DFT results

| Compound | Space group | System | Method | Remark | Result | experiment |
|---|---|---|---|---|---|---|
| cubic HfO2 | Fm-3m | - | SevenNet-0 (machine-learned potential) | - | volume 10.9 Å³ per atom | volume 11.15 Å³/atom (diffraction) |
| YScIn2N4 | Cm | - | DFT-LDA | - | volume 12.4 Å³ per atom | - |
| MgPbO2 | P4mm | - | r2SCAN meta-GGA | doubtful: it includes the strain energy of another functional's geometry | formation energy -1.79 eV per atom | - |
| AlIn2Ga3N6 | Cm | +1.5% uniaxial strain along [100] | PET-OMAD-S (machine-learned potential) | - | volume 12.6 Å³ per atom | - |